With DFT (PBEsol), we obtain for tetragonal ordered ZnSn0.5Ge0.5N2 [I-4] (-1% uniaxial strain along [001]) a cell volume per atom of 12.3 Å³/atom.
Calculations on Mg6Ir2Cu [P-3m1] with PET-OMAD-S (machine-learned potential) yield a wavenumber of the lowest-lying optical phonon at the Brillouin zone centre (negative if imaginary) of 47.63 cm-1.
Calculations on Ta2Ni3Rh [R-3m] with HSE06 hybrid DFT yield a polycrystalline shear modulus in the Voigt-Reuss-Hill approximation of 93.23 GPa, an aggregate Young's modulus Y (VRH) of 248.4 GPa, a c11 of 406.2 GPa, a c12 of 186.4 GPa, a c13 of 191.5 GPa and a c33 of 295.7 GPa.
Calculations on monoclinic Au2 In1 Sb1 [Pm] (+1.5% uniaxial strain along [010], other dimensions held) with HSE06 hybrid DFT (remark: doubtful: it relaxed to a cell whose proportions differ from the given one's by over 8%) yield a wavenumber of the lowest-lying optical phonon at the Brillouin zone centre (negative if imaginary) of 38.43 cm-1.
Experiment gives ZnSe0.5Te0.5 (alloy, F-43m) a band gap of 2.3 eV. Calculations on rhombohedral ordered ZnSe0.5Te0.5 [R3m] with DFT-LDA yield a theoretical Eg (direct) of 0.347 eV.
Calculations on trigonal Cu2 Ge2 Mg1 Sr1 [P-3m1] with PET-OMAD-S (machine-learned potential) yield a wavenumber of the lowest-lying optical phonon at the Brillouin zone centre (negative if imaginary) of 84.80 cm-1.
With r2SCAN meta-GGA, we obtain for Sc2SbSe [R3m] a N(E) within ~0.2 eV of EF of 0.665 states/eV per atom, a mean Fermi velocity ⟨vF⟩ of 2.883 10⁵ m/s, an unscreened plasma energy averaged over polarisation directions of 2.866 eV, a ħω_p,ab of 3.232 eV, a Drude plasma energy ħω_p along the c axis of 1.938 eV and a directionally averaged resistivity–mean free path product of 19.23 10⁻¹⁶ Ω m².
With HISS, we obtain for orthorhombic Ca3 S1 Si1 [Imma] a cell volume per atom of 28.5 Å³/atom.
With DFT (PBEsol), we obtain for orthorhombic Nb1 W1 [Pmm2] a dimensionless electron–phonon coupling λel-ph of 0.774 and an electron mean free path (EMFP) at 300 K of 2.387 nm.
With rVV10, we obtain for monoclinic Nb3 Se1 Te8 [C2/m] (+1.12% shear strain between [100] and [010]) a wavenumber of the lowest-lying optical phonon at the Brillouin zone centre (negative if imaginary) of -31.35 cm-1.
Calculations on orthorhombic Pd1 Pt1 W1 [Cmcm] (on the lattice of WPdNi) with DFT (PBEsol) yield a wavenumber of the lowest-lying optical phonon at the Brillouin zone centre (negative if imaginary) of 101.8 cm-1.
With DFT (PBEsol), we obtain for orthorhombic Al2 B2 N5 Y1 [Imm2] an electron effective mass of 0.38 m0.
With DFT (PBEsol), we obtain for monoclinic Al1 As1 B3 N3 [Pm] a N(E) within ~0.2 eV of EF of 0.144 states/eV per atom.
With MACE-MPA-0 (machine-learned potential), we obtain for trigonal Bi1 Cu1 In2 Sn1 [P3m1] a polycrystalline shear modulus in the Voigt-Reuss-Hill approximation of 11.64 GPa, an aggregate Young's modulus Y (VRH) of 31.95 GPa, a c11 of 52.73 GPa, a c12 of 34.80 GPa, a c13 of 35.41 GPa and a c33 of 58.64 GPa.
Calculations on triclinic As1 Se4 Y1 [P-1] (at 0.5 GPa) with DD-PBE0 yield a theoretical Eg (direct) of 1.370 eV.
Calculations on orthorhombic Cu1 Hf1 Pd1 Rh1 [Pmmm] with r2SCAN+D3(BJ)-ATM yield an E_f of -0.70 eV/atom.
In experiments on SnSe2 (P-3m1), the volume is 25.64 Å³/atom (diffraction). With GAM, we obtain for tetragonal tin diselenide [I-42d] a cell volume per atom of 35.7 Å³/atom.
Calculations on monoclinic Bi1 Te2 [C2/m] with PET-OMAD-S+D3(BJ) (machine-learned potential) yield a cell volume per atom of 30.4 Å³/atom.
With r2SCAN meta-GGA, we obtain for InAlPSb [Pmm2] (-3% biaxial strain in the (001) plane) an a-axis lattice constant of 4.085 Å, a unit-cell parameter b of 4.157 Å, a cell parameter along the c axis of 6.220 Å, a D_calc of 4.630 g/cc, a mean nearest-neighbor separation of 2.501 Å and a shortest P nearest-neighbour distance of 2.411 Å.
Calculations on KIBr [C2/m] with HSE06 hybrid DFT yield an electron effective mass of 0.79 m0.
Calculations on monoclinic Hf1 O6 Si2 [Cm] with DFT (PBEsol) yield a cell volume per atom of 9.7 Å³/atom.
Calculations on monoclinic Ga2 S2 Se1 [Cm] with DFT-LDA yield an E_f of -0.70 eV/atom.
Calculations on tetragonal Bi1 Ga1 Pt2 Zr2 [I-42d] with PET-OMat-S (machine-learned potential) (remark: without LO-TO splitting) yield a highest optical phonon frequency at Γ of 220 cm-1.
With rMS-RPBEl, we obtain for monoclinic Al1 Ge1 Si2 [Cm] an E_f of 0.26 eV/atom.
In the lab, AuAl2 (Fm-3m) shows a band gap of 0 eV (a metal, no gap). Calculations on purple plague (AuAl2) with optB86b-vdW yield a theoretical VBM–CBM gap of 0.00 eV.
With HISS+SOC, we obtain for Cd5S2Se3 [R-3m] a theoretical VBM–CBM gap of 0.72 eV.
Calculations on monoclinic Ag2 O4 Si1 Zn1 [Pc] (-1.5% biaxial strain in the (001) plane) with r2SCAN meta-GGA (remark: without LO-TO splitting) yield a highest optical phonon frequency at Γ of 938 cm-1.
As measured, unstrained TaNi3 (I4/mmm) has a volume of 12.26 Å³/atom (diffraction). With r2SCAN meta-GGA, we obtain for D022 TaNi3 (-1.2% biaxial strain in the (100) plane) a cell volume per atom of 11.9 Å³/atom.
With BEEF-vdW, we obtain for tetragonal Al1 Mn1 Si1 [I4mm] a cell volume per atom of 12.2 Å³/atom.
Calculations on monoclinic ordered MgSi0.5Ge0.5O3 [C2/m] with LAK (remark: doubtful: it includes the strain energy of another functional's geometry) yield a mixing energy relative to MgSiO3 and MgGeO3 in the Cmcm structure of 10.20 meV atom⁻¹.
Calculations on hexagonal Rh1 Si1 Ti1 [P6_3/mmc] with HSE06 hybrid DFT yield a theoretical VBM–CBM gap of 0.00 eV.
With HSE06 hybrid DFT, we obtain for Sr2Mn2OS2F2 [I4/mmm] a net magnetization of 0.00 Bohr magnetons per atom.